First-principles data

Task: estimate the PBE result for rhombohedral CaMgFe4O8 [No. 160].
Answer: DOS within ~0.4 eV of E_F 0.457 states/eV per atom, DOS spin polarization near E_F -19.02 % and maximum site-projected spin moment 3.483 μ_B

Task: estimate the rVV10 result for monoclinic Pb2SiN2Cl2 [No. 12] (external pressure of 6 GPa).
Answer: longest N–neighbour distance in the first coordination sphere 1.668 Å and ΔV/V_0 -15.83 %

Q: What does HSE06 give for monoclinic RbAlPBr [No. 9] ((100) plane strained biaxially by +1.5%)?
A: The theoretical E_g (direct) is 2.850 eV.

Q: What does PET-MAD-S 1.6 (machine-learned potential) give for monoclinic ScB5N6 [No. 8] (remark: doubtful: it includes the strain energy of another functional's geometry)?
A: The formation energy per atom is -1.30 eV per atom.

Q: What does PW91 give for tetragonal Rb3SbSe4 [No. 121] (remark: doubtful: it includes the strain energy of another functional's geometry)?
A: The formation energy per atom is -0.79 eV per atom.

Q: What does PBE give for trigonal SnGeSi2Te8 [No. 143]?
A: The theoretical bandgap is 0.00 eV.

Task: estimate the PBEsol result for tetragonal Ge2SiC [No. 115].
Answer: atomic volume 16.4 Å3/atom

Task: estimate the PBE result for tetragonal ordered Ge0.5Si0.5S2 [No. 82].
Answer: theoretical E_g (direct) 2.510 eV

Q: What does r²SCAN give for AlBNP [Amm2] (remark: doubtful: it includes the strain energy of another functional's geometry)?
A: The formation energy per atom is -0.21 eV per atom.

Task: estimate the PBE result for 9R Li.
Answer: DOS within ~0.2 eV of E_F 0.495 states/eV per atom, average v_F 7.733 10⁵ m/s, direction-averaged Drude plasma frequency 6.508 eV, intraband plasma energy for polarisation parallel to the basal plane 6.499 eV, Drude plasma frequency for light polarized along c 6.526 eV and orientation-averaged ρλ product 9.626 10⁻¹⁶ Ω m²
Experiment gives Li (Im-3m) a plasma energy of 6.4 eV (Drude fit to optical data).

Task: estimate the r²SCAN result for monoclinic Mn2CuAs2O8 [No. 14].
Answer: theoretical E_g sampled on the k-grid (possibly larger than the full-zone gap, set to 0 when less than 0.1 eV) 0.62 eV

Q: What does PBE give for a sheet of InS?
A: The electron effective mass m* is 0.40 m_0.